According to PBEsol, Al3Pt in Pm-3n, no. 223 has an average volume per atom of 15 Å³/atom.
According to Tersoff (force field), zinc-blende SiGe in F-43m (-0.8% biaxial strain in the (001) plane) has a strain energy per atom of 1.317 meV per atom and an avg. in-plane stress (+ = tension) of -1.250 GPa.
At the PBE+D3 level, B1 CsF shows an average volume per atom of 29 Å³/atom. When CsF (Fm-3m) is measured, the volume is 27.11 Å³/atom (diffraction).
According to PBEsol, rock salt HfN in Fm-3m, no. 225 (+0.8% axial strain in the [110] direction) has a ρ of 13.97 g cm⁻³, a nearest-neighbor distance averaged over all atoms of 2.249 Å, a distance from hafnium to the closest atom in its first coordination shell of 2.249 Å, a longest center-to-vertex distance in the Hf coordination polyhedron of 2.256 Å and an average Poisson strain of -0.223 %. In experiments on unstrained HfN (cubic, Fm-3m), the density is 13.8 g/cm³ (298 K).
According to LDA, WMoCAl in P3m1, no. 156 has a theoretical band gap of 0.0 eV.
At the PET-OMAD-S (machine-learned potential) level, ZrRuNb2N4 in P-6m2, no. 187 (remark: without LO-TO splitting) shows a highest-frequency Γ mode without LO–TO splitting of 641 cm^-1.
According to PBEsol, Mo3Al in Immm, no. 71 has an electronic DOS in a window of about ±0.2 eV centered on the Fermi energy of 0.736 states/eV per atom, a mean Fermi speed of 3.879 10⁵ m/s, an isotropic shear modulus μ (Hill approximation) of 104.4 GPa, a Young's modulus E in the Hill approximation of 272.0 GPa, a Drude ħω_p (rms average over x, y and z) of 4.838 eV and a ρ_0λ averaged over transport directions of 9.910 10⁻¹⁶ Ω m².
At the PET-MAD-S 1.6 (machine-learned potential) level, InP (-1.5% axial strain in the [111] direction) shows a direction-averaged lattice contribution to the thermal conductivity at 300 K of 69.38 W m⁻¹ K⁻¹, a κ_L (⊥ c, 300 K) of 70.40 W m⁻¹ K⁻¹, a c-axis lattice thermal conductivity at 300 K of 67.33 W m⁻¹ K⁻¹ and a lattice thermal conductivity (κ_xx + κ_yy + κ_zz)/3 at 300 K with one isotope per element of 70.05 W m⁻¹ K⁻¹. Experimentally, unstrained InP (cubic, F-43m) has a thermal conductivity of 70 W/(m K). Experimentally, unstrained InP (zincblende, F-43m) has a thermal conductivity of 70 W/(m K) (298 K).